formula; space group; case; method; remark; result; expt.
ordered W0.5Mo0.5; Fd-3m; -; DFT-PBEsol; -; "electron-phonon coupling constant λ 0.329; electrons' mean free path at 300 K 13.82 nm"; -
TiIn3; I4/mmm; -; DFT-r2SCAN; -; "resistivity from phonons at 300 K (in the basal plane) 16.78 μΩ cm; resistivity from phonons at 300 K (along c) 18.06 μΩ cm; electron-phonon coupling constant λ 0.213; electrons' mean free path at 300 K 10.64 nm"; -
ordered Mg0.5Zn0.5Au; P4/mmm; -; DFT-r2SCAN; -; "density of states within about 0.2 eV of the Fermi level 0.244 states/eV per atom; Drude plasma energy (mean over directions) 8.845 eV; Drude plasma energy (in the basal plane) 8.743 eV; Drude plasma energy (along c) 9.044 eV; resistivity times mean free path, ρλ (mean over directions) 9.011 10⁻¹⁶ Ω m²; resistivity times mean free path, ρλ (in the basal plane) 9.196 10⁻¹⁶ Ω m²"; -
Mg2BeHg3Te6; P3m1; -; DFT-r2SCAN; doubtful; "mean lattice thermal conductivity at 300 K 0.775 W/(m K); lattice thermal conductivity along the c axis at 300 K 0.467 W/(m K); mean lattice thermal conductivity at 300 K with a single isotope of each element 0.781 W/(m K)"; -
Sn3As2P; C2/m; -; rVV10; -; theoretical band gap 0.00 eV; -
SrAg5; F-43m; -; r2SCAN+SOC; -; volume 20.8 Å³ per atom; SrAg5 (P6/mmm): volume 21.29 Å³/atom (diffraction)
Ba2InO3F; P4/nmm; biaxial ε_∥ = +1%, (001) plane; evGW@r2SCAN; -; theoretical band gap 4.18 eV; unstrained Ba2InO3F (P4/nmm): band gap 4.28 eV (powder, diffuse reflectance)
BaAu2Si2; I4/mmm; -; DFT-r2SCAN; -; formation energy -0.47 eV per atom; -